Computed values

PW91 gives WMoSi4 (space group C2/m) (-2% biaxial strain in the (001) plane) an average DOS within approximately ±0.2 eV of the Fermi level of 0.086 states/eV per atom.
GGA-PBEsol predicts that MoO₂ (space group No. 58) (on the lattice of MnO2) has an average nearest-neighbour interatomic distance of 1.857 angstrom and a mean distance d_avg of the 6 nearest atoms from the Mo site of 1.917 angstrom.
PBE+U predicts that Cs₂MnV₄O₁₃ (space group No. 107) has a highest spin moment of any atom of 2.710 μ_B.
GGA-PBE predicts that Ge3Si3N8 (space group Cc) (+2% biaxial strain in the (010) plane) has an E_strain of 10.66 meV/atom and a mean in-plane stress (negative in compression) of 7.163 GPa.
PBE+U predicts that Fe₂NiP₂O₈ (space group No. 14) has a formation energy of -2.3 eV per atom.
PBE+D3(BJ) predicts that WS₂ (space group No. 194) (+4.5% biaxial strain in the (0001) plane, other dimensions held) has an E_strain of 60.89 meV/atom and a mean in-plane stress (negative in compression) of 11.54 GPa.
GGA-PBEsol gives Ni₈CO (space group No. 123) (+3% uniaxial strain along [001]) an atomic volume of 10 Å³/atom.
MACE-MPA-0 (machine-learned potential) predicts that ordered InGa₀.₅Al₀.₅S₃ (space group No. 146) has a bulk modulus B of 71 GPa.
vdW-DF-cx gives AgTlSe₂ (space group No. 156) (remark: doubtful: it includes the strain energy of another functional's geometry) a formation energy of 0.0 eV per atom.
GGA-PBE gives PbGe₃Se₄ (space group No. 8) an atomic volume of 26 Å³/atom.
PBE+D3(BJ) gives Cd3S2Se (space group C2) (remark: doubtful) an atomic volume of 22 Å³/atom.
GGA-PBEsol gives CoAg (space group No. 221) a volumetric mass density of 10.18 g/cm3, an average nearest-neighbour interatomic distance of 2.605 angstrom, a unit-cell edge length a of 3.008 angstrom and a mean distance d_avg of the 8 nearest atoms from the Ag site of 2.605 angstrom.
PBE+D3(BJ) gives ordered W₀.₂₅Mo₀.₇₅S₂ (space group No. 187) (-1.5% uniaxial strain along [11-20]) an atomic volume of 17 Å³/atom.
GGA-PBEsol gives orthorhombic PtSi (space group No. 62) (-2.25% biaxial strain in the (010) plane) an average DOS within approximately ±0.2 eV of the Fermi level of 0.216 states/eV per atom, an E_strain of 11.57 meV/atom and a mean in-plane stress (negative in compression) of -5.896 GPa.
GGA-PBEsol gives ordered In₀.₅Ga₀.₅AlO₃ (space group No. 146) (-1.5% biaxial strain in the (0001) plane) a perpendicular strain ε_⊥ along the (0001) normal of 1.058 %.
GGA-PBE predicts that Ho₁₄Mn₃As₁₂ (space group No. 146) has a unit-cell edge length a of 12.06 angstrom and a unit cell dimension c of 15.36 angstrom.
GGA-PBEsol gives rhombohedral BiFeO₃ (-0.75% biaxial strain in the (0001) plane) a net magnetic moment μ of 0.0 Bohr magnetons per atom. Experimentally, BiFeO3 (perovskite) has a saturation moment per atom of 0.01 μB (in a saturating field, 5 K, weak ferromagnetism of canted antiferromagnet, epitaxial film, SQUID magnetometry).
GGA-PBEsol predicts that KNbO₃ (space group No. 38) (started as Pm) has a formation energy of -2.6 eV per atom. Experiment gives it a formation enthalpy of -1336 kJ/mol, or -2.769 eV/atom (orthorhombic perovskite, powder, 298 K, oxide melt solution calorimetry with thermochemical cycle).
GGA-PBEsol predicts that YZn2 (space group Fd-3m) has an average DOS within approximately ±0.2 eV of the Fermi level of 0.701 states/eV per atom, a G_Hill of 42.20 GPa, a VRH Young's modulus of 107.2 GPa, an elastic modulus C11 of 125.7 GPa, an elastic modulus C12 of 53.78 GPa and an elastic modulus C44 of 46.96 GPa.
WC predicts that MnFe₃Ni₃Co (space group No. 25) (at 6 GPa) has a calculated band-gap energy of 0.0 eV.
r²SCAN+rVV10 predicts that ilmenite-type SnMnO₃ (at 2.5 GPa) has a highest spin moment of any atom of 4.504 μ_B.
GGA-PBE gives CdSiO₃ (space group No. 12) (-1.5% biaxial strain in the (100) plane) an atomic volume of 13 Å³/atom. In experiments on unstrained CdSiO3 (P21/c), the volume is 12.62 Å³/atom (293 K, diffraction).
r²SCAN gives Zr3Ag (space group Pm-3m) a calculated band-gap energy of 0.0 eV.
GGA-PBEsol gives BaGe (space group No. 63) a formation energy of -0.6 eV per atom.
GGA-PBEsol predicts that ordered Ge₀.₅Si₀.₅O₂ (space group No. 109) (-1% biaxial strain in the (001) plane) has an atomic volume of 9 Å³/atom.
HSE06@PBE predicts that cinnabar CdTe (on the lattice of HgTe) has a calculated band-gap energy of 0.9 eV. As measured, unstrained CdTe (zincblende, F-43m) has a band gap of 1.43 eV (298 K).
GGA-PBE gives Ru₂PtNi (space group No. 10) a volumetric mass density of 13.90 g/cm3, an average nearest-neighbour interatomic distance of 2.664 angstrom, a unit-cell edge length a of 4.600 angstrom, a b lattice parameter of 2.690 angstrom, a unit cell dimension c of 4.652 angstrom and a lattice angle β of the conventional cell of 108.9 degrees.
PBE+SOC gives CsCu₂Br₃ (space group No. 63) a calculated band-gap energy of 1.8 eV. As measured, CsCu2Br3 (Cmcm) has an optical gap of 3.89 eV (powder, photoluminescence excitation peak at room temperature).
GGA-PBE gives PtCu (space group R-3m) an ab-plane ρ × λ of 6.925 10⁻¹⁶ Ω m² and an out-of-plane (c-axis) ρλ product of 13.32 10⁻¹⁶ Ω m².
GGA-PBEsol gives Mg2CdZn3O6 (space group Cm) an atomic volume of 12 Å³/atom.
GGA-PBEsol predicts that cubic Laves phase NaAu₂ has a DOS at E_F of 0.237 states/eV per atom.
GGA-PBE predicts that ordered Sn₀.₅Si₀.₅O₂ (space group No. 5) (+1.2% biaxial strain in the (010) plane) has a calculated band-gap energy of 2.4 eV.